First-principles data

[r2SCAN] Tb2Er2Fe2NiCuC4 [P-4m2] (remark: 4f moments left out): maximum local moment m_max = 1.84 μB, saturation magnetisation μ_0M_s = 0.00 T, abs(P(EF)) = 0.00 %, energetic preference for ferromagnetism over the lowest-lying alternative ordering = -19 meV per magnetic atom
[r²SCAN+U] Sr7Cu4Tc6O21 [Fmmm]: maximum local moment m_max = 1.44 μB, saturation magnetisation μ_0M_s = 0.00 T, abs(P(EF)) = 0.00 %, energetic preference for ferromagnetism over the lowest-lying alternative ordering = -367.5 meV per magnetic atom
[r2SCAN] Sc5Co2Pd4Sn2Sb3 [I-4m2] (remark: the magnetic order is undecided): maximum local moment m_max = 1.56 μB, saturation magnetisation μ_0M_s = 0.00 T, abs(P(EF)) = 0.00 %, energetic preference for ferromagnetism over the lowest-lying alternative ordering = 0.0 meV per magnetic atom
[r²SCAN+rVV10] Mn2Zn3Sb4 [P3m1]: maximum local moment m_max = 4.21 μB, saturation magnetisation μ_0M_s = 0.48 T, abs(P(EF)) = 27 %, energetic preference for ferromagnetism over the lowest-lying alternative ordering = 9 meV per magnetic atom
[r2SCAN] HfMo2Mn [P4/nmm]: maximum local moment m_max = 3.42 μB, saturation magnetisation μ_0M_s = 0.00 T, abs(P(EF)) = 0.00 %, energetic preference for ferromagnetism over the lowest-lying alternative ordering = -55 meV per magnetic atom
[r²SCAN+U] CuMgV2O6 [C2] (remark: the magnetic order is undecided): maximum local moment m_max = 0.80 μB, saturation magnetisation μ_0M_s = 0.11 T, energetic preference for ferromagnetism over the lowest-lying alternative ordering = 0.0 meV per magnetic atom
[r2SCAN] ZrMnFe [Cmcm]: maximum local moment m_max = 2.85 μB, saturation magnetisation μ_0M_s = 0.00 T, abs(P(EF)) = 0.00 %, energetic preference for ferromagnetism over the lowest-lying alternative ordering = -8 meV per magnetic atom
[r2SCAN] CoNi4AsTe2 [R-3m]: maximum local moment m_max = 1.49 μB, saturation magnetisation μ_0M_s = 0.00 T, abs(P(EF)) = 0.00 %, energetic preference for ferromagnetism over the lowest-lying alternative ordering = -13 meV per magnetic atom
[r2SCAN] tetragonal iron hemiboride [I4/mcm]: maximum local moment m_max = 2.45 μB, saturation magnetisation μ_0M_s = 1.97 T, abs(P(EF)) = 58 %, energetic preference for ferromagnetism over the lowest-lying alternative ordering = 164 meV per magnetic atom; vs experiment: ordered moment = 1.9 μB (tetragonal CuAl2-type, for Fe), saturation magnetisation = 1.596 T (tetragonal, 293 K)
[r2SCAN] NaMgIr4 [F-43m] (remark: the magnetic order is undecided): maximum local moment m_max = 0.31 μB, saturation magnetisation μ_0M_s = 0.14 T, abs(P(EF)) = 27 %, energetic preference for ferromagnetism over the lowest-lying alternative ordering = 1 meV per magnetic atom
[r2SCAN] Ti5Co2Pd13 [C2/m]: maximum local moment m_max = 1.65 μB, saturation magnetisation μ_0M_s = 0.05 T, abs(P(EF)) = 76 %, energetic preference for ferromagnetism over the lowest-lying alternative ordering = 15 meV per magnetic atom
[r2SCAN] Cu2Ge2O5 [R-3m] (remark: the magnetic order is undecided): maximum local moment m_max = 0.19 μB, saturation magnetisation μ_0M_s = 0.05 T, abs(P(EF)) = 78 %, energetic preference for ferromagnetism over the lowest-lying alternative ordering = 0.0 meV per magnetic atom
[r2SCAN] Z-phase CrTaN [P4/nmm]: maximum local moment m_max = 0.89 μB, saturation magnetisation μ_0M_s = 0.00 T, abs(P(EF)) = 0.00 %, energetic preference for ferromagnetism over the lowest-lying alternative ordering = -10 meV per magnetic atom
[r2SCAN] Fe4C [P312]: maximum local moment m_max = 2.59 μB, saturation magnetisation μ_0M_s = 2.16 T, abs(P(EF)) = 56 %, energetic preference for ferromagnetism over the lowest-lying alternative ordering = 69.7 meV per magnetic atom
[r2SCAN] ScMoF6 [Fm-3m]: maximum local moment m_max = 1.71 μB, saturation magnetisation μ_0M_s = 0.00 T, energetic preference for ferromagnetism over the lowest-lying alternative ordering = -6 meV per magnetic atom
[r²SCAN+rVV10] HgNbSe3 [P1] (remark: the magnetic order is undecided): maximum local moment m_max = 0.55 μB, saturation magnetisation μ_0M_s = 0.08 T, abs(P(EF)) = 40 %, energetic preference for ferromagnetism over the lowest-lying alternative ordering = 0.0 meV per magnetic atom
[r²SCAN+U+rVV10] K2ScAlV8Si15O46 [P1] (remark: the magnetic order is undecided): maximum local moment m_max = 1.57 μB, saturation magnetisation μ_0M_s = 0.04 T, energetic preference for ferromagnetism over the lowest-lying alternative ordering = -9 meV per magnetic atom
[r2SCAN] V2Cr3Si [Cmcm]: maximum local moment m_max = 2.08 μB, saturation magnetisation μ_0M_s = 0.59 T, abs(P(EF)) = 64 %
[r2SCAN] MnNbMo6S16 [P-6m2] (remark: the magnetic order is undecided): maximum local moment m_max = 2.07 μB, saturation magnetisation μ_0M_s = 0.02 T, abs(P(EF)) = 55 %, energetic preference for ferromagnetism over the lowest-lying alternative ordering = 0.0 meV per magnetic atom
[r2SCAN] Sc2Re [Cmcm] (remark: the magnetic order is undecided): maximum local moment m_max = 0.17 μB, saturation magnetisation μ_0M_s = 0.00 T, abs(P(EF)) = 0.00 %, energetic preference for ferromagnetism over the lowest-lying alternative ordering = -1 meV per magnetic atom
[r²SCAN+U] K2Fe2VO5(PO4) [C2/m]: maximum local moment m_max = 3.95 μB, saturation magnetisation μ_0M_s = 0.00 T, energetic preference for ferromagnetism over the lowest-lying alternative ordering = -27.2 meV per magnetic atom
[r2SCAN] Ti3Cu [Pm-3n] (remark: the magnetic order is undecided): maximum local moment m_max = 0.30 μB, saturation magnetisation μ_0M_s = 0.00 T, abs(P(EF)) = 0.00 %, energetic preference for ferromagnetism over the lowest-lying alternative ordering = -3.8 meV per magnetic atom
[r2SCAN] Mn4SiB2 [C2/m] (remark: the magnetic order is undecided): maximum local moment m_max = 2.89 μB, saturation magnetisation μ_0M_s = 0.65 T, abs(P(EF)) = 37 %
[r2SCAN] AlMo3O6 [C2/m]: maximum local moment m_max = 1.05 μB, saturation magnetisation μ_0M_s = 0.00 T